PBEsol gives a V_Bi⁰ center in Ag₂BiY₅ [I4/mcm] (under bismuth-rich conditions) a formation enthalpy of 3.61 eV. r2SCANh predicts that Al₁₅As₃₁Ga₁₆Ge₂ [R3m] has a ΔH_f of -0.52 eV per atom. r2SCAN+U predicts that Cl₄Cs₂Ti [C2/c] has a maximum local moment m_max of 1.57 Bohr magnetons, a saturation magnetization of 0.00 T and an E(lowest non-FM order) − E(FM) of -16 meV per magnetic atom. r2SCAN+rVV10 predicts that SbSF [Pna21] has a ΔH_f of -1.24 eV per atom. r2SCAN+rVV10 gives the (001) face of P₂O₃ (diphosphorus trioxide) [P1̄] a surface energy σ of 0.07 J/m2. r2SCAN+rVV10 gives Bi₂Li₂RbSbSe₃Te₃ [C2/m] a magnetic moment of 0.00 Bohr magnetons per atom. r2SCAN predicts that InNi₄Sc [F4̄3m] has a bulk modulus of 164 GPa. r2SCAN+rVV10 gives Cs₂PtSTe₂ [P2₁/m] a modulus of elasticity in shear of 11 GPa and a Young's modulus E of 29 GPa. r2SCAN gives Al₂Os₃Ti [P3̄m1] a ΔH_f of -0.60 eV per atom. BEEF-vdW gives TaNbN2 [P-6m2] (compare: mixture) a formation energy calculated with the BEEF-vdW functional of -1.064 eV per atom, a Bayesian error estimate for the energy of formation (BEEF-vdW) of 0.202 eV per atom, an ensemble spread of the energy of decomposition into competing phases of 19 meV atom⁻¹ and an ensemble fraction with E < E(competing-phase mixture) of 22 %. r2SCAN+rVV10 gives ordered Ba₀.₂Ca₀.₈Te [C2/m] a mass density of 4.55 g/cm³, a decomposition energy ΔE_d (compound minus competing phases) of 26 meV atom⁻¹ and a cohesive energy of 4.30 eV per atom. r2SCAN gives Ga₁₂Gd₄Pd [Im3̄m] a calculated bandgap of 0.00 eV. rev-vdW-DF2 gives cubic germanium monotelluride a mass density of 6.16 g/cm³ and a decomposition energy ΔE_d (compound minus competing phases) of 15 meV atom⁻¹. In the lab, GeTe (Fm-3m) shows a density of 6.14 g/cm³ (halite). r2SCAN predicts that Gd₈O₁₃Pb [P2₁/m] has a ΔH_f of -3.45 eV per atom. r2SCAN+rVV10 predicts that Ba₂K₂O₃ [R3̄m] has a mass density of 4.55 g/cm³, a decomposition energy ΔE_d (compound minus competing phases) of 36 meV atom⁻¹ and a cohesive energy of 4.22 eV per atom. r2SCAN gives CoMnTi [Imma] a mass density of 6.62 g/cm³, a decomposition energy ΔE_d (compound minus competing phases) of 44 meV atom⁻¹, a cohesive energy of 4.47 eV per atom and a N(E_F) of 0.54 per eV per atom. r2SCAN+rVV10 predicts that BaSnTe₂ [R3̄m] has a ΔH_f of -1.13 eV per atom. r2SCAN predicts that the (105) surface of Mg2PdTe2 [I-42d] has a surface energy σ of 0.54 J/m2. r2SCAN predicts that B₁₆UZr₇ [P6/mmm] has a mean atomic volume of 10.6 Å^3/atom. DD-r2SCANH with spin-orbit coupling gives Al₃Sb₃Te₂Zn₂ [C2] a difference between the lowest direct and fundamental band gaps (E_dir − E_g) in DD-r2SCANH of 0.19 eV. r2SCAN+U predicts that SrCu₃Ti₄O₁₂ (strontium copper titanate) [Im3̄] has a maximum local moment m_max of 0.69 Bohr magnetons, a saturation magnetization of 0.00 T and an E(lowest non-FM order) − E(FM) of -3 meV per magnetic atom. r2SCAN+U gives GeLiMg₇O₃₂V₁₅ [R3] a maximum local moment m_max of 1.51 Bohr magnetons, a saturation magnetization of 0.00 T and an E(lowest non-FM order) − E(FM) of -20 meV per magnetic atom. r2SCAN+rVV10 gives Rh2SnTe [P21] a mass density of 10.24 g/cm³, a decomposition energy ΔE_d (compound minus competing phases) of 218 meV atom⁻¹, a cohesive energy of 4.67 eV per atom and a N(E_F) of 0.41 per eV per atom. r2SCANh gives K2W2O7 [P21/c] a mean atomic volume of 14.5 Å^3/atom. In experiments on it, the volume is 14.36 Å³/atom (diffraction).